First-principles data

According to WC, half-Heusler IrMnSb has a density of states within about 0.2 eV of the Fermi energy of 0.420 states/eV per atom, a ⟨v_F⟩ of 4.338 10⁵ m/s, a spin polarization near E_F of 73.18 % and a largest local spin magnetic moment μ_spin of 3.137 Bohr magnetons.
According to DFT (LDA), A15 Zr₃Hg has a density of states within about 0.2 eV of the Fermi energy of 0.678 states/eV per atom.
At the DFT (LDA) level, SbNbS₄ (space group P3m1) (on the lattice of SbVS4) shows a density of states within about 0.2 eV of the Fermi energy of 0.586 states/eV per atom.
According to PBE+D3(BJ)+SOC, Pb3CGe2 (space group I-4m2) has a density of states within about 0.2 eV of the Fermi energy of 0.242 states/eV per atom.
According to LAK, PbSnO2S (space group P4/mmm) (remark: doubtful) has a density of states within about 0.2 eV of the Fermi energy of 0.021 states/eV per atom.
According to vdW-DF2, BaNiS₂ (space group P4/nmm) (-1% uniaxial strain along [110]) (remark: doubtful) has a density of states within about 0.2 eV of the Fermi energy of 0.620 states/eV per atom.
At the DFT (r2SCAN) level, Sc2Ru3Pd3C2 (space group P-4m2) shows a density of states within about 0.2 eV of the Fermi energy of 0.516 states/eV per atom.
According to rev-vdW-DF2, MoVP₂Br₂ (space group P-6m2) has a density of states within about 0.2 eV of the Fermi energy of 0.992 states/eV per atom.
According to DFT (PBE), CoNiAl2 (space group Pmc21) has a density of states within about 0.2 eV of the Fermi energy of 0.653 states/eV per atom.
According to DFT (PBE), Cu2OSe (space group P-4m2) (+6.75% shear strain between [100] and [001]) has a density of states within about 0.2 eV of the Fermi energy of 0.443 states/eV per atom, a ⟨v_F⟩ of 4.552 10⁵ m/s, a strain-induced change in total energy of 0.606 meV/atom and a shear stress σ_s of 0.228 GPa.
According to DFT (PBEsol), MnFeCo₂ (space group Imm2) has a density of states within about 0.2 eV of the Fermi energy of 0.974 states/eV per atom, a ⟨v_F⟩ of 2.833 10⁵ m/s, a spin polarization near E_F of 11.95 % and a largest local spin magnetic moment μ_spin of 2.728 Bohr magnetons.
At the r2SCAN+D3(BJ) level, dimolybdenum nitride (space group R-3m) shows a density of states within about 0.2 eV of the Fermi energy of 0.536 states/eV per atom and a ⟨v_F⟩ of 4.116 10⁵ m/s.
At the DFT (LDA) level, a sheet of NbZrS2Te2 (-1.2% biaxial strain in its plane) shows a density of states within about 0.2 eV of the Fermi energy of 0.598 states/eV per atom.
At the PBE+D3(BJ) level, AuO2 (space group I41/amd) shows a density of states within about 0.2 eV of the Fermi energy of 0.394 states/eV per atom and a total energy with respect to the Cmcm structure of 59.25 meV/atom.
At the DFT (r2SCAN) level, TiVSi₄ (space group Amm2) shows a density of states within about 0.2 eV of the Fermi energy of 0.444 states/eV per atom.
At the DFT (LDA) level, TiIrO4 (space group Cmmm) (-1% uniaxial strain along [001]) shows a density of states within about 0.2 eV of the Fermi energy of 0.363 states/eV per atom.
At the DFT (PBEsol) level, iridium shows a density of states within about 0.2 eV of the Fermi energy of 0.887 states/eV per atom, a ⟨v_F⟩ of 8.103 10⁵ m/s, a G_H of 242.3 GPa, a Young's modulus (Voigt–Reuss–Hill average) of 601.5 GPa, an elastic constant C11 of 646.5 GPa and an elastic constant C12 of 258.1 GPa. As measured, Ir (Fm-3m) has a shear modulus of 210 GPa (fcc), a Young's modulus of 528 GPa, a C11 of 580 GPa (fcc, 298 K) and a C12 of 249 GPa (fcc).
According to DFT (PBE), vanadium(III) nitride (space group P6₃/mmc) has a density of states within about 0.2 eV of the Fermi energy of 0.460 states/eV per atom and a ⟨v_F⟩ of 2.762 10⁵ m/s.
According to DFT (r2SCAN), NaGa₄ (space group I4/mmm) (-3.6% biaxial strain in the (001) plane) has a density of states within about 0.2 eV of the Fermi energy of 0.160 states/eV per atom, a strain-induced change in total energy of 20.68 meV/atom and an average in-plane normal stress (+ tensile, − compressive) of -4.819 GPa.
According to DFT (PBE), Ti3Nb2CN4 (space group R3m) (+2% uniaxial strain along [0001]) has a density of states within about 0.2 eV of the Fermi energy of 0.354 states/eV per atom.
According to DFT (PBE), ScVHg (space group I4mm) (remark: not the ground state) has a density of states within about 0.2 eV of the Fermi energy of 0.892 states/eV per atom, a ⟨v_F⟩ of 2.533 10⁵ m/s, a spin polarization near E_F of 24.21 % and a largest local spin magnetic moment μ_spin of 0.654 Bohr magnetons.
According to WC, Ni₂BiBr (space group P-6m2) (at 10 GPa) has a density of states within about 0.2 eV of the Fermi energy of 0.385 states/eV per atom and a ⟨v_F⟩ of 5.177 10⁵ m/s.
At the DFT (PBEsol) level, NiAg (space group R-3m) (+1.5% uniaxial strain along [0001], other dimensions held) (remark: doubtful) shows a density of states within about 0.2 eV of the Fermi energy of 1.034 states/eV per atom.
At the DFT (PBEsol) level, cubic perovskite SrNbO3 (space group Pm-3m) (-1% uniaxial strain along [001]) shows a density of states within about 0.2 eV of the Fermi energy of 0.232 states/eV per atom, a strain-induced change in total energy of 1.509 meV/atom and an axial stress under uniaxial loading (tensile positive) of -3.539 GPa.
At the optB88-vdW level, rock-salt HfC (space group Fm-3m) shows a density of states within about 0.2 eV of the Fermi energy of 0.140 states/eV per atom, a G_H of 185.8 GPa, a Young's modulus (Voigt–Reuss–Hill average) of 444.4 GPa, an elastic constant C11 of 521.1 GPa, an elastic constant C12 of 104.7 GPa and an elastic constant C44 of 172.2 GPa. In experiments on HfC (Fm-3m), the shear modulus is 179 GPa (rock salt), the Young's modulus is 424 GPa (rock salt), the C11 is 500 GPa (B1 NaCl, 298 K), the C12 is 114 GPa (B1 NaCl, 298 K) and the C44 is 180 GPa (B1 NaCl, 298 K).
At the DFT (PBE) level, a two-dimensional (2D) nanosheet of WVS₂Te₂ (-1.5% biaxial strain in its plane) shows a density of states within about 0.2 eV of the Fermi energy of 0.590 states/eV per atom, a spin polarization near E_F of -30.11 %, a largest local spin magnetic moment μ_spin of 0.359 Bohr magnetons, a strain-induced change in total energy of 6.034 meV/atom and a mean in-plane stress (σ_xx + σ_yy)/2 (negative in compression) of -1.877 N/m.
At the DFT (PBEsol) level, ZrW₂N₃ (space group I4/mmm) (on the lattice of ZrTi2N3) shows a density of states within about 0.2 eV of the Fermi energy of 0.499 states/eV per atom.
At the SCAN level, MoSb2 (space group Pnnm) (+1.6% biaxial strain in the (001) plane) shows a density of states within about 0.2 eV of the Fermi energy of 1.014 states/eV per atom.
At the DFT (PBE) level, iron thiogallate (space group P-42m) (remark: not the ground state) shows a density of states within about 0.2 eV of the Fermi energy of 0.223 states/eV per atom, a spin polarization near E_F of -99.97 % and a largest local spin magnetic moment μ_spin of 3.167 Bohr magnetons.
At the DFT (r2SCAN) level, FeCoNi (space group I4mm) (-1% biaxial strain in the (100) plane) shows a density of states within about 0.2 eV of the Fermi energy of 0.778 states/eV per atom, a ⟨v_F⟩ of 3.449 10⁵ m/s, a spin polarization near E_F of -67.05 % and a largest local spin magnetic moment μ_spin of 2.874 Bohr magnetons.
At the DFT (PBEsol) level, MoGeSi (space group Cmcm) (remark: doubtful) shows a density of states within about 0.2 eV of the Fermi energy of 0.140 states/eV per atom.
According to DFT (LDA), InGaTe₃ (space group C2/m) has a density of states within about 0.2 eV of the Fermi energy of 0.213 states/eV per atom.